DFT results

formula, symmetry, case, experimental value, functional, remark, result
rhombohedral Zr₂CN(10-10) surface, "R-3m, no. 166", 5.7 Å thick, -, PBE, -, computed Eg 0.0 eV
Nb₂CS₂, -, two-dimensional crystal, -, PBEsol, -, cell length a 3.240 Å; thickness excluding van der Waals radii 5.642 Å
Mo4S3Se5, Pm, "As substituting for Se (site 2 of 5), 20% As", -, PBE+D3(BJ), -, cell length a 5.604 Å; cell length b 3.219 Å; unit-cell parameter c 12.31 Å; mean dopant-site bond length (CN = 3) 2.544 Å; relative change in mean atomic volume -1.773 %
cubic CdSr, "Pm-3m, no. 221", -, -, revPBE, -, electronic density of states near the Fermi level (within about 0.4 eV) 0.780 states/eV per atom
HfWO4, Cmmm, -, -, PBEsol, -, E_f -2.6 eV/atom
Sn4SeS3Te4, -, sheet, -, PBE, -, average nearest-neighbor distance 2.731 Å; thickness excluding van der Waals radii 3.647 Å; cell length a 7.825 Å; cell length b 13.64 Å; avg. distance from Se to its 3 NNs 2.740 Å; avg. distance from S to its 3 NNs 2.630 Å
tetragonal TaTiGaO₆, "P4₂nm, no. 102", "Ga_Ti[0] center, 36-atom simulation cell, with respect to the elemental phases", -, MACE-MPA-0+D3(BJ) (machine-learned potential), -, energy of formation 4.8 eV
HfZrSe2Te2, P2/m, "sheet, 1 layer", -, LDA+SOC, -, vacuum work function 5.2 eV
trigonal VSSe, "P3m1, no. 156", "two-dimensional crystal, 1 monolayer", -, LDA, doubtful: it includes the strain energy of another functional's geometry, E_f -0.9 eV/atom
monoclinic CoFe₄(001) surface, "C2/c, no. 15", 6.6 Å thick, -, PBEsol, doubtful, average nearest-neighbor distance 2.287 Å; film thickness t from the outermost nuclear positions 5.826 Å; smallest interatomic separation 2.233 Å
monoclinic ordered Mg₀.₅Zn₀.₅O, "C2/m, no. 12", -, -, rigid-ion Morse (force field), -, cell volume per atom 9 Å3/atom
triclinic GaAl₅In₆P₁₀As₂, "P1, no. 1", -, -, LDA, doubtful: it includes the strain energy of another functional's geometry, E_f -0.4 eV/atom
hexagonal Zn₂ScTe₃H(11-20) surface, "P-6m2, no. 187", 7.8 Å thick, -, r2SCAN, doubtful: it includes the strain energy of another functional's geometry, γ_surf 0.0 J/m^2
hexagonal Re₃N(11-20) surface, "P-6m2, no. 187", 4.2 Å thick, -, rev-vdW-DF2, -, electronic density of states near the Fermi level (within about 0.2 eV) 1.073 states/eV per atom
tetragonal MoTaN, "P4/nmm, no. 129", -, -, PBE, -, electronic density of states near the Fermi level (within about 0.2 eV) 0.269 states/eV per atom
monoclinic ordered Ga₀.₅Al₀.₅N, "Cm, no. 8", -, -, PBE0@PBE, -, computed maximum gap around the Fermi energy 4.949 eV; computed gap between the highest occupied and lowest unoccupied levels 4.949 eV
trigonal Mg₂PCl(11-20) surface, "P3m1, no. 156", 11.9 Å thick, -, SevenNet-l3i5 (machine-learned potential), -, γ_surf 0.5 J/m^2
Y4MgZnS8, F-43m, -, -, rev-vdW-DF2, -, computed Eg 1.1 eV
Pt3Se4Te2, P3m1, "sheet, 2 layers", -, PBE, -, computed Eg 0.0 eV
tetragonal Ti₂HfN₂O(110) surface, "I4mm, no. 107", 6.5 Å thick, -, PBE, -, electronic density of states near the Fermi level (within about 0.2 eV) 0.470 states/eV per atom
orthorhombic ruthenium disulfide(001) surface, "Pnnm, no. 58", 9.0 Å thick, -, r2SCAN, -, γ_surf 1.6 J/m^2
InGaSe2, P-6m2, -, -, PBE+D3(BJ), -, cell length a 3.900 Å; unit-cell parameter c 16.30 Å
monoclinic BiSb₃Se₃Te₃, "Pm, no. 6", "Se_Te[0] center (next to 2 Bi and 1 Sb), 40-atom simulation cell, with respect to the elemental phases", -, PBE+D3(BJ), -, energy of formation -0.2 eV
monoclinic ordered In₀.₂₅Ga₀.₇₅As₀.₇₅Sb₀.₂₅, "Cm, no. 8", -, -, PBEsol, -, bulk modulus 60 GPa
trigonal ordered In₀.₅Ga₀.₅As₀.₅Sb₀.₅, "P3m1, no. 156", -, -, PBEsol, -, electronic density of states near the Fermi level (within about 0.4 eV) 0.137 states/eV per atom
3R-molybdenum disulphide, "R3m, no. 160", -, volume 17.68 Å³/atom (diffraction), PET-OMat-S+D3(BJ) (machine-learned potential), -, cell volume per atom 17 Å3/atom
CaLa2SnO6, R-3, "Sb substituting for Sn, 1 in 4", -, PBE, -, total magnetic moment per cell 0.936 μB; maximum local spin moment 0.234 μB
orthorhombic lithium metasilicate, "Cmc2₁, no. 36", -, "volume 9.83 Å³/atom (298 K, diffraction)", r2SCAN, -, cell volume per atom 10 Å3/atom
rhombohedral SnPb, "R-3m, no. 166", "In_Pb center, 1/16 substitution", -, PBE, "doubtful: the k-mesh, or the interpolation on it, may be too coarse", electronic density of states near the Fermi level (within about 0.4 eV) 0.639 states/eV per atom
ZrS, P63/mmc, "(10-10) surface, 11.6 Å film", -, PET-OMat-S (machine-learned potential), -, γ_surf 1.0 J/m^2
InGaAl2N4, I-4, "(100) surface, 11.5 Å film", -, SevenNet-l3i5 (machine-learned potential), -, γ_surf 2.4 J/m^2
cubic boron nitride(110) surface, "F-43m, no. 216", 12.8 Å thick, "BN (hexagonal layered, P63/mmc): smallest direct gap 6.36 eV (film, 300 K, photocurrent excitation spectroscopy)", LDA, -, computed Eg (direct) 2.865 eV